Simulation summary

K2HfH2F4 (space group Amm2) / PBEsol / electron band mass 0.96 m_0
Sc3Pt2Ga3(10-10) slab (space group P-62m), 6.1 Å film / HSE12 / computed electronic band gap 0.00 eV
Ti2In5 (space group P4/mbm) / r2SCAN / computed electronic band gap 0.00 eV [expt.: band gap 0 eV (metallic, no gap)]
Ba2RuIrGa6 (space group Fm-3m), Au replacing Ru, 1 in 4 / LDA / electronic density of states near the Fermi level (within about 0.4 eV) 0.387 states/eV per atom
CoCu8 (space group I4/mmm) / MEAM (force field) / elastic constant C44 79.18 GPa / Poisson's ratio (Voigt–Reuss–Hill average) 0.337 / longitudinal sound speed in the polycrystalline material 4.977 km s⁻¹ / polycrystalline shear wave velocity 2.471 km s⁻¹ / θD from the mean sound velocity 362.7 K
Mn2Al3Ga3 (space group C222) / LDA / electronic density of states near the Fermi level (within about 0.4 eV) 0.507 states/eV per atom / spin polarization near the Fermi level 15.64 % / largest atomic spin magnetic moment 2.005 μ_B
Sr5SSe4(100) slab (space group I4/mmm), 8.7 Å film / HISS (remark: doubtful: it includes the strain energy of another functional's geometry) / surface energy 0.79 J/m2
Ti3MoN2 (space group C2/m), (110) surface, 11.3 Å film / r2SCAN / computed electronic band gap 0.00 eV
NaHgPO4 (space group Cmcm), As substituting for P, 1 in 4 / r2SCAN+D3(BJ) / energy of substitution 4.05 eV
Ba2LuWO6 (space group Fm-3m) / MS-B86bl / electronic density of states near the Fermi level (within about 0.4 eV) 0.307 states/eV per atom
GaAlBAs3 (space group Imm2) / r2SCAN / cell volume per atom 19.6 Å3/atom
RbAgS3(001) slab (space group C2/c), 7.0 Å film / HISS / computed electronic band gap 3.22 eV